{"formula": "half-Heusler LuPtBi", "sg": "F-43m", "xc": "PET-OMat-S (machine-learned potential)", "formation energy [eV per atom]": -0.98}
{"formula": "zinc-blende GaSb", "sg": "F-43m", "xc": "LDA", "volume [Å³ per atom]": 28.1}
{"formula": "FeSe", "sg": "P4/nmm", "case": "sheet, 1L", "xc": "LDA", "remark": "doubtful", "work function [eV]": 4.46, "experiment": "FeSe (P4/nmm): work function 5.05 eV (on the (001) face, by laser photoemission, on a cleaved crystal)"}
{"formula": "alpha-SnO", "xc": "rev-vdW-DF2", "volume [Å³ per atom]": 17.9, "experiment": "volume 17.46 Å³/atom (diffraction)"}
{"formula": "KLuF4(11-20)", "sg": "R-3m", "case": "7.8 Å thick film", "xc": "PET-MAD-S 1.6 (machine-learned potential)", "surface energy [J/m²]": 0.48}
{"formula": "HfTi3O8", "sg": "Pm", "xc": "GGA-PBEsol", "computed band gap [eV]": 2.95}
{"formula": "L10 NiFe(1 1 0)", "case": "3.5 Å thick film", "xc": "r²SCAN", "density of states within about 0.2 eV of the Fermi level [states/eV per atom]": 1.032, "spin polarisation near the Fermi level [%]": -67.65, "largest spin moment on one atom [μB]": 3.228}
{"formula": "δ′-Ti2N", "sg": "I41/amd", "case": "(110) surface, 5.8 Å film", "xc": "GGA-PBEsol", "surface energy [J/m²]": 3.00}
{"formula": "WMoGe2Si2", "sg": "Amm2", "xc": "GGA-PBE", "lattice constant a [Å]": 4.642, "lattice constant b [Å]": 4.650, "lattice constant c [Å]": 8.071, "density [g/cm³]": 9.174, "mean distance to the nearest neighbour [Å]": 2.644, "mean distance from W to its 10 nearest neighbours [Å]": 2.681}
{"formula": "gamma-Ni", "xc": "GGA-PBEsol", "density of states within about 0.4 eV of the Fermi level [states/eV per atom]": 1.522, "spin polarisation near the Fermi level [%]": -66.33, "largest spin moment on one atom [μB]": 0.636, "resistivity times mean free path, ρλ (mean over directions) [10⁻¹⁶ Ω m²]": 3.916, "experiment": "ordered moment 0.6 μB (fcc, for Ni, 0 K, neutron diffraction); Ni (Fm-3m): product of resistivity and mean free path 18.3 10⁻¹⁶ Ω m² (film, 295 K, by Fuchs' model, Fuchs-Sondheimer fit of resistivity against thickness)"}
{"formula": "Ta2NbC3", "sg": "P-6m2", "case": "B replacing C (next to 2 Nb and 3 Ta), 1/18 substitution", "xc": "r²SCAN", "lattice constant a [Å]": 3.719, "lattice constant c [Å]": 13.21, "mean distance from the doped site to its 5 nearest neighbours [Å]": 2.202, "change in volume per atom [%]": 0.510}
{"formula": "HfSTe", "sg": "C2/m", "case": "sheet, 2L", "xc": "PBE+D3(BJ)", "density of states within about 0.2 eV of the Fermi level [states/eV per atom]": 0.158}
{"formula": "WMoO6", "sg": "Pmc21", "case": "sheet, 1L", "xc": "HSE06@PBE", "remark": "doubtful", "ionization potential [eV]": 9.85}
{"formula": "Ga4AlP2As3(1 0 0)", "sg": "I-4m2", "case": "5.9 Å thick film", "xc": "LDA", "computed band gap [eV]": 0.19}
{"formula": "WMo3N4", "sg": "P-6m2", "case": "neutral Mo vacancy (site 2 of 2), 32-site supercell, all Δμ = 0 relative to the elemental phases", "xc": "GGA-PBE", "formation energy [eV]": -0.33}
{"formula": "LiBiO3", "sg": "R-3c", "case": "N replacing O, N doping level: 16.7%", "xc": "GGA-PBE", "net spin moment of the cell [μB]": 1, "largest spin moment on one atom [μB]": 0.639}
{"formula": "BaSrGa3Al", "sg": "P3m1", "xc": "PET-OMAD-S (machine-learned potential)", "volume [Å³ per atom]": 26.9}
{"formula": "In3NAsSb", "sg": "Cm", "xc": "r²SCAN", "formation energy [eV per atom]": -0.03}
{"formula": "SnSi5C6", "sg": "P3m1", "case": "B replacing C (site 6 of 6), 1/24 substitution", "xc": "GGA-PBEsol", "remark": "doubtful", "net spin moment of the cell [μB]": 0.248, "largest spin moment on one atom [μB]": 0.032}
{"formula": "ZrTiO4(1 0 0)", "sg": "Pmn21", "case": "7.8 Å thick film", "xc": "GGA-PBE", "ionization potential [eV]": 7.33}
{"formula": "SnGeO4(0 1 0)", "sg": "Cmmm", "case": "13.1 Å thick film", "xc": "rigid-ion Morse (force field)", "surface energy [J/m²]": 1.89}
{"formula": "double perovskite Ba2CaMoO6(1 1 0)", "case": "12.0 Å thick film", "xc": "GGA-PBE", "electron affinity [eV]": 2.86}
{"formula": "Pb2SeTe", "sg": "R-3m", "xc": "PET-MAD-S 1.6 (machine-learned potential)", "volume [Å³ per atom]": 32.4}
{"formula": "MgO", "case": "(001) film, thickness t ≈ 8 Å", "xc": "GGA-PBE", "ionization potential [eV]": 5.16}